Computed values

DFT (PBEsol) gives cerium oxide (CeO) [Fm-3m] (-1.5% biaxial strain in the (111) plane, other dimensions held) a lowest Γ-point phonon frequency excluding acoustic modes (imaginary reported as negative) of 397.7 cm^-1.
WC predicts that LaTaO4 [P2/c] (+1% uniaxial strain along [001]) has an atomic volume of 13.7 A^3/atom. Experimentally, unstrained LaTaO4 (Cmc21) has a volume of 13.61 Å³/atom (diffraction).
PBE+D3(BJ) predicts that ε-InSe [P-6m2] has a lowest Γ-point phonon frequency excluding acoustic modes (imaginary reported as negative) of 14.90 cm^-1.
PW91 gives phenacite-type Ge3N4 (+2% biaxial strain in the (0001) plane) an effective mass of electrons of 0.22 m0.
DFT (PBE) predicts that a freestanding sheet of Sb2S3 has a computed lowest direct band-gap energy E_dir of 1.002 eV.
MACE-MPA-0 (machine-learned potential) predicts that Mn3Ni3SbP2 [P-6] (+2.4% biaxial strain in the (0001) plane, other dimensions held) has an E_strained − E_unstrained of 10.88 meV atom⁻¹ and an average of the two in-plane principal stresses (tension taken as positive) of 5.339 GPa.
HSE06@PBE predicts that rutile SnO2 (+0.75% shear strain between [100] and [001]) has a computed band gap of 2.38 eV. Experiment gives unstrained SnO2 (rutile, P42/mnm) a band gap of 3.8 eV (powder, UV-vis-NIR diffuse reflectance).
DFT (PBEsol) predicts that Ga6AlP2As5 [R3m] has an atomic volume of 22.0 A^3/atom.